Calculated properties

crystal, space group, case, method, remark, result, expt.
AgCdVO4, "Pnma, No. 62", "Ag-site Cu (Cu_{Ag}), 1 of 4 replaced", WC, doubtful: it includes the strain energy of another functional's geometry, substitutional energy -0.03 eV, -
Bi2Te2Se, -, two-dimensional (2D) nanosheet, TPSS, -, ionization potential (IP) 5.55 eV, -
Ge5Si3, Cm, -, PBE, -, a-axis length 14.82 angstrom; cell parameter along the b axis 3.978 angstrom; lattice constant c 6.895 angstrom, -
GaAlInN3, "P3m1, No. 156", "N-site C (C_{N}) (next to 3 Ga and 3 In), with 8.33% carbon", PBE, doubtful, cell spin magnetic moment 0.249 Bohr magnetons; largest single-site spin moment (m_max) 0.041 Bohr magnetons, -
NaYF4, R-3m, -, r²SCAN, doubtful: it includes the strain energy of another functional's geometry, enthalpy of formation -3.94 eV atom⁻¹, "NaYF4 (alloy, P-6): formation enthalpy -2311 kJ/mol (298 K, oxide melt solution calorimetry)"
NbMoV2S8, "Pmmm, No. 47", -, PBE, -, electronic DOS in a window of about ±0.4 eV centered on the Fermi energy 0.717 states/eV per atom; spin polarization P close to the Fermi level 11.65 %; largest single-site spin moment (m_max) 0.524 Bohr magnetons, -
InGaAl2Sb4, "Pmm2, No. 25", "neutral Sb monovacancy (V_{Sb}) (next to 2 Al and 2 In), simulation box of 32 atoms", PBE+D3, "doubtful: the moment doesn't fit the electron count, so bands are partly filled on this k-mesh", cell spin magnetic moment 0.852 Bohr magnetons; largest single-site spin moment (m_max) 0.263 Bohr magnetons, -
Fe2CoNi, "P4/mmm, No. 123", -, MACE-MPA-0 (machine-learned potential), -, stiffness matrix element C44 95.52 GPa, -
Si2CGe, "P3m1, No. 156", "neutral Ge-on-Si antisite (Ge_{Si}) (4-fold site), simulation box of 36 atoms", PBEsol, -, electronic DOS in a window of about ±0.4 eV centered on the Fermi energy 0.233 states/eV per atom, -
Zr2Sn2S7Se, "Cm, No. 8", "neutral Zr monovacancy (V_{Zr}) (next to 5 S and 1 Se), 24 atoms per supercell, pure elements as reference", r²SCAN, -, formation energy E_f 6.44 eV, -
Ti2N2ClBr, "R3m, No. 160", "two-dimensional (2D) nanosheet, number of layers: 3", LDA, doubtful, ionization potential (IP) 5.19 eV, -
rutile MgF2, -, "neutral F monovacancy (V_{F}), simulation box of 24 atoms", r²SCAN, -, cell spin magnetic moment 1 Bohr magnetons; largest single-site spin moment (m_max) 0.019 Bohr magnetons, -
Bi, -, "film, in (11-20) orientation,, thickness: approx. 9 Å", PBEsol, -, a-axis length 4.673 angstrom; cell parameter along the b axis 7.836 angstrom; mean nearest-neighbor separation 3.034 angstrom; distance between the outermost atomic planes 6.553 angstrom, -
InGaAl8As10, P1, "neutral As vacancy (site 8 of 10), 40-atom cell", PBE, doubtful, cell spin magnetic moment 0.332 Bohr magnetons; largest single-site spin moment (m_max) 0.028 Bohr magnetons, -
rhombohedral BiFeO3, -, "neutral Fe monovacancy (V_{Fe}), simulation box of 30 atoms", PBE, -, calculated widest DOS gap near the Fermi level EF 0.417 eV; calculated energy gap between occupied and unoccupied states 0.000 eV, -
ZrOSe, "P213, No. 198", "(001) surface, thickness t = 8.7 Å", SevenNet-0 (machine-learned potential), -, γ_surf 0.91 J m⁻², -
CaYAsS, "P4/mmm, No. 123", "(110) surface, thickness t = 5.7 Å", PBEsol, -, conduction band minimum below the vacuum level 3.47 eV, -
Ga2AlP2As, "P3m1, No. 156", "neutral As monovacancy (V_{As}), 24 atoms per supercell, pure elements as reference", PBEsol, doubtful, formation energy E_f 3.51 eV, -
TiMoSi2, "Pmn21, No. 31", "(100) surface, thickness t = 3.9 Å", PBE, -, electronic DOS in a window of about ±0.2 eV centered on the Fermi energy 0.877 states/eV per atom, -
PtNiSi2, "Pmn21, No. 31", "(100) surface, thickness t = 3.5 Å", PBEsol, -, electron work function 4.72 eV, -
Cs4HfZrI12, R-3m, -, PET-OMat-S+D3(BJ) (machine-learned potential), -, enthalpy of formation -1.58 eV atom⁻¹, -
TiCoSi, "P-62m, No. 189", "(10-10) surface, thickness t = 20.6 Å", PBEsol, -, electron work function 3.98 eV, -
BaCoNiAs2, I-4m2, "(100) surface, 8.1 Å film", PBE, -, calculated band gap 0.00 eV, -
HfSc5FeSb2, "Amm2, No. 38", -, PBE, -, electronic DOS in a window of about ±0.4 eV centered on the Fermi energy 0.996 states/eV per atom; mixing energy relative to Sc6FeSb2 and Hf6FeSb2 in the P-62m structure 31.82 meV per atom, -